Simulation summary

Compound & Space group & System & Method & Result \\
\hline
rhombohedral ordered GeTe$_{0.5}$Se$_{0.5}$ & R$\bar{3}$m & - & r2SCAN+rVV10 & density 6.08 g/cm³; energy above competing phases 74 meV/atom; cohesive energy 3.41 eV/atom \\
C6Te2F12 & P21/c & (30-2) surface & r2SCAN+rVV10 & surface energy 0.13 J/m2 \\
rhombohedral Ta$_{6}$Al$_{7}$ & R$\bar{3}$m & (0001) face & r2SCAN & adsorption energy of H by r2SCAN -0.65 eV \\
orthorhombic LiYSiO$_{4}$ & Pnma & - & PBEsol ΔSCF, scaled to measurement & estimated energy of Ce³⁺'s lowest 4f-5d absorption 3.57 eV \\
tetragonal ordered In$_{0.5}$Ga$_{0.5}$Bi & I$\bar{4}$2d & (001) face & r2SCAN & surface energy 0.45 J/m2 \\
monoclinic Y$_{2}$MoO$_{6}$ & - & (221) face & r2SCAN & surface energy 0.93 J/m2 \\
triclinic Cu$_{16}$Zn$_{7}$MnSn$_{8}$Se$_{24}$S$_{8}$ & P1 & - & r2SCAN & formation energy -0.50 eV/atom \\
EuN₅Pr₄ & R3̄m & - & r2SCAN+rVV10 & density 7.56 g/cm³; energy above competing phases 12 meV/atom; states at Fermi level 0.34 per eV per atom \\